Calculated properties

formula, symmetry, system, experiment, method, remark, result
cubic InMnV6, No. 200, "substitutional copper impurity at the manganese site, sublattice concentration 1/4", -, HSE06 hybrid DFT, -, ΔE_sub -1.54 eV
monoclinic Ga2CoMg, No. 14, -, -, SevenNet-l3i5 (machine-learned potential), -, bulk elastic modulus 92 GPa
chalcopyrite-type ZnSiP2, -, "substitutional platinum impurity at the zinc site, doped with 25% platinum", -, GGA-PBEsol, -, a 5.369 Å; unit cell dimension c 10.38 Å; average distance from the impurity site to the 4 nearest atoms 2.308 Å; change in cell volume per atom -0.308 %
monoclinic KGeF3(1 0 0), No. 11, 13.5-Å-thick slab, -, SOGGA, -, CBM depth below vacuum 1.38 eV
tetragonal PdPt4CrP, No. 123, "substitutional gallium impurity at the platinum site, sublattice concentration 1/16", -, GGA-PBEsol, -, N(E) within ~0.4 eV of EF 0.687 states/eV per atom; spin polarization near EF 61.86 %; total magnetization of the cell 14.81 μ_B; largest single-site spin moment (m_max) 3.199 μ_B
rhombohedral Co9MoWTa, No. 160, -, -, r2SCAN+SOC, -, N(E) within ~0.4 eV of EF 0.835 states/eV per atom
trigonal WMnBaO6, No. 149, -, -, GGA-PBEsol, -, Debye characteristic temperature from elastic data 355.7 K
monoclinic SbAs3Te6, No. 11, "substitutional lead impurity at the arsenic site (site 1 of 3), sublattice concentration 1/12", -, r2SCAN+D3(BJ), -, ΔE_sub -0.27 eV
rhombohedral CaGe2As2, No. 166, "2D sheet, 3-layer slab", -, HSE06 hybrid DFT, -, CBM depth below vacuum 3.65 eV
tetragonal CsCl2(1 1 0), No. 139, 10.0-Å-thick slab, -, GGA-PBEsol, -, surface energy σ 0.09 J/m²
orthorhombic ordered In0.25Ga0.75As, No. 38, -, -, GGA-PBEsol, -, E_form -0.19 eV/atom
tetragonal W4VTa3(1 1 0), No. 123, 9.0-Å-thick slab, -, GGA-PBEsol, -, surface energy σ 3.10 J/m²
Rb2AgBr3, Pnma, "neutral Ag vacancy, 48-atom cell", -, GGA-PBEsol, -, mean outward NN displacement Δr around the defect 0.162 Å; maximum host-atom displacement Δr_max 0.249 Å
tetragonal TaRb2FrTe4, No. 121, "neutral vacancy on the rubidium sublattice, 32-site supercell, all Δμ = 0 relative to the elemental phases", -, r2SCAN meta-GGA, -, defect formation energy 3.11 eV
tetragonal USbTe, No. 129, -, "saturation moment per atom = 0.6433 μB (2 K, vibrating-sample magnetometry)", PBEsol+SOC, -, magnetic moment per atom 0.69 μB/atom
CrNiN2, I-42d, -, -, GGA-PBEsol, doubtful, calculated band gap Eg 0.00 eV